DFT results

Bi3SbSeTe5 (space group Pm), two-dimensional crystal, 2 layers
functional: HSE06@PBE
remark: doubtful
VBM depth below vacuum: 5.0 eV

CuPt-ordered InAlP2, (11-20) face, 4.0 Å film
functional: DFT (PBE)
VBM depth below vacuum: 6.0 eV

NaCl-type CaSe, (110) face, 6.2 Å film
functional: DFT-LDA
VBM depth below vacuum: 4.0 eV

ZrGeO4 (space group Cmmm), (010) face, 13.4 Å film
functional: DFT (PBEsol)
VBM depth below vacuum: 7.4 eV

cubic CdF2, (111) face, 19.0 Å film
functional: HSE06@PBE
VBM depth below vacuum: 10.0 eV
experimental value: CdF2 (Fm-3m): ionisation energy 11.7 eV (photoemission threshold, UPS)

PbPTe3 (space group R-3), two-dimensional crystal, 1 layer
functional: DFT-LDA
VBM depth below vacuum: 5.4 eV

CdHgZnTe3 (space group Imm2), (010) face, 9.0 Å film
functional: HSE06 hybrid DFT
VBM depth below vacuum: 5.5 eV

Pb3SeTe2 (space group P-3m1), (10-10) face, 7.9 Å film
functional: DFT (PBE)
VBM depth below vacuum: 4.7 eV

ZnO (space group F-43m), (110) face, 11.3 Å film
functional: r2SCAN meta-GGA
VBM depth below vacuum: 6.1 eV
experimental value: ZnO (P63mc): ionisation energy 8 eV (approximate)

Al5NP4 (space group Imm2), (100) face, 7.5 Å film
functional: HSE06@PBE
VBM depth below vacuum: 6.1 eV

Al5PAs3Sb (space group R3m), (11-20) face, 6.0 Å film
functional: DFT-LDA
VBM depth below vacuum: 5.3 eV

Pb3Si5 (space group R3m), (11-20) face, 4.3 Å film
functional: DFT (PBE)
VBM depth below vacuum: 4.4 eV

anatase-type ZrO2 (space group I4_1/amd), (001) face, 10.8 Å film
functional: DFT (PBE)
VBM depth below vacuum: 5.9 eV

Zn5S4Te (space group I-4m2), (100) face, 7.7 Å film
functional: DFT-LDA
VBM depth below vacuum: 5.2 eV

Ba3GaN3 (space group P6_3/m), (0001) face, 11.4 Å film
functional: DFT (PBEsol)
VBM depth below vacuum: 2.9 eV

2H-WS2, two-dimensional crystal, 3 layers
functional: LAK
VBM depth below vacuum: 5.4 eV
experimental value: WS2 (R3m): ionisation energy 5.74 eV (film, 1 layer)

PbZnO2 (space group P4mm), two-dimensional crystal, 1 layer
functional: DFT (PBE)
remark: doubtful
VBM depth below vacuum: 4.1 eV

CdHgTe2 (space group P3m1), (11-20) surface, 9.2 Å film
functional: PBEsol+D3(BJ)
VBM depth below vacuum: 5.2 eV

Cd2HgSeTe2 (space group P3m1), (11-20) face, 9.0 Å film
functional: DFT (PBEsol)
VBM depth below vacuum: 5.3 eV

InAlAsSb (space group P3m1), (11-20) face, 10.8 Å film
functional: HSE06 hybrid DFT
VBM depth below vacuum: 5.3 eV

AsSbBr3I3, two-dimensional crystal
functional: revPBE
remark: doubtful
VBM depth below vacuum: 6.6 eV

Zn2SeS (space group P3m1), (11-20) face, 3.9 Å film
functional: DFT (PBEsol)
VBM depth below vacuum: 6.1 eV

PbCdS2 (space group Pmn21), (100) surface, 3.9 Å film
functional: HSE06 hybrid DFT
VBM depth below vacuum: 5.6 eV

Sn2S3Se, two-dimensional crystal
functional: DFT (PBEsol)
VBM depth below vacuum: 6.2 eV

ZnSe, (110) face, 4.0 Å film
functional: DFT (PBE)
VBM depth below vacuum: 6.0 eV
experimental value: ionisation energy 6.82 eV ((110) face, photothreshold)

LiBO2 (space group P21/c), (010) surface, 8.7 Å film
functional: r2SCAN meta-GGA
VBM depth below vacuum: 6.7 eV

wurtzite CdTe, (10-10) face, 16.2 Å film
functional: HSE06@PBE
VBM depth below vacuum: 5.7 eV
experimental value: CdTe (F-43m): ionisation energy 5.7 eV

Ga3Al2P5 (space group Cm), (010) face, 3.8 Å film
functional: PBE+D4
VBM depth below vacuum: 5.8 eV

GaAlNAs (space group P3m1), (11-20) surface, 5.4 Å film
functional: DFT (PBEsol)
VBM depth below vacuum: 5.1 eV

KCaCO3F (space group P-6m2), (11-20) surface, 12.7 Å film
functional: HSE06 hybrid DFT
VBM depth below vacuum: 7.1 eV

SnGe4STe4 (space group R3m), (11-20) face, 8.4 Å film
functional: SCAN
VBM depth below vacuum: 4.9 eV

ZrTiO4, (100) film, about 10 Å thick, with S for the outermost O
functional: HSE06 hybrid DFT
VBM depth below vacuum: 8.1 eV